Simulation summary

compound; symmetry; case; theory; remark; result; expt.
Ca6 Hf1 S8; Fm-3m, No. 225; -; r²SCAN; without LO-TO splitting; highest-frequency Γ mode without LO–TO splitting 309 cm⁻¹; -
Au1 In4 Sb5; Imm2, No. 44; on the lattice of In4GaSb5; GGA-PBEsol; -; mean density of states in a window of roughly ±0.2 eV centred on E_F 0.477 states/eV per atom; -
BeH2; I-42d; -; SevenNet-l3i5 (machine-learned potential); -; atomic volume 8.5 A^3/atom; BeH2 (Ibam): volume 8.09 Å³/atom (diffraction)
Cd1 Pt3; Pm-3m, No. 221; -; HISS; -; atomic volume 15.8 A^3/atom; -
Cr1 Pb1 Ru2; R-3m, No. 166; on the lattice of CrRu2Sn; r²SCAN; -; "mean density of states in a window of roughly ±0.4 eV centred on E_F 0.376 states/eV per atom; maximum spin magnetic moment on a single atom 2.661 μ_B"; -
Ba1 Mn1 Ni1 Sb2; F222, No. 22; -; GGA-PBEsol; -; atomic volume 23.2 A^3/atom; -
Pb5 S1 Se3 Te1; I4mm, No. 107; -0.75% uniaxial strain along [001]; HSE; -; calculated E_g 0.78 eV; -
Al1 In2 Mg1; I-4m2, No. 119; +3% biaxial strain in the (001) plane; LAK; -; atomic volume 23.2 A^3/atom; -
As1 Co4 Ni4 P3; I4mm, No. 107; at 10 GPa; r²SCAN; -; mean density of states in a window of roughly ±0.4 eV centred on E_F 0.326 states/eV per atom; -
C1 In1 Ni3; Pm-3m, No. 221; -; SevenNet-l3i5 (machine-learned potential); -; lowest zone-center optical phonon frequency (negative if imaginary) -29.93 cm⁻¹; -
Ba1 Cd1 Sb2 Sr1; Cm, No. 8; -; SCAN; doubtful: it includes the strain energy of another functional's geometry; ΔE_mix vs. Cmc21 Ba2CdSb2 and Cmc21 Sr2CdSb2 4.868 meV atom⁻¹; -
In2 S2 Se2 Sr1; Cccm, No. 66; -; GGA-PBEsol; -; ΔE_f -1.03 eV per atom; -
Ca2 S1 Se1; R-3m, No. 166; +1.5% biaxial strain in the (0001) plane; GGA-PBEsol; -; atomic volume 24.3 A^3/atom; -
Cs1 Na1 S1; R-3m, No. 166; -; PET-OMAD-S (machine-learned potential); -; bulk modulus B_0 13 GPa; -
Al1 Ir1 Ru1 Ti1; F-43m, No. 216; -; GGA-PBEsol; -; "shear modulus (VRH average) 142.5 GPa; Young's modulus E in the Hill approximation 358.6 GPa; elastic modulus C11 443.1 GPa; elastic modulus C12 149.4 GPa; elastic modulus C44 139.7 GPa; Voigt-Reuss-Hill Poisson ratio ν_VRH 0.258"; -
Na2MnSnS4; I-4; on the lattice of Na2MnSnSe4; GGA-PBEsol; -; "highest zone-center phonon frequency of the computed cell 321.3 cm⁻¹; maximum spin magnetic moment on a single atom 4.151 μ_B"; -